Calculated properties

crystal, symmetry, case, observed, method, result
epsilon-GaTe, P-6m2, "sheet, 3 layers", "GaTe (C2/m): band gap 1.67 eV (nanostructure, 4 layers, room-temperature photoluminescence peak)", HSE06@PBE, calculated energy gap 1.10 eV
Ru2Ir2CuAl3, I-4m2, -, -, PET-MAD-S 1.6 (machine-learned potential), elastic constant C44 131.1 GPa; VRH Poisson's ratio 0.284
In4AlP3As2, R3m, "C substituting for P (next to 3 Al and 1 In), 16.7% C", -, DFT (PBEsol), unit cell dimension c 50.93 Å; mean dopant-site bond length (CN = 4) 2.476 Å; ΔV_atom/V_atom -2.383 %
ScInGa2O6, P-3m1, "Al substituting for Ga, 1 in 6", -, DFT (PBEsol), substitution energy E_sub -2.82 eV
TaWC2, C2/m, -, -, DFT (PBE), calculated energy gap 0.00 eV
Ga2AlAs2Sb(0 1 0) surface, Cm, 6.3 Å film, -, DFT (PBE), surface energy 0.58 J/m^2
1T-HfSe2, P-3m1, "sheet, 3 layers", -, PBE+D3(BJ), EA 5.06 eV
r-boron nitride, -, "ultrathin sheet, 1 layer", "BN (hexagonal (layered), P63/mmc): smallest direct gap 6.42 eV (film, 300 K, photocurrent excitation spectroscopy)", DFT-LDA, calculated smallest valence-to-conduction band gap at the same k-point 4.638 eV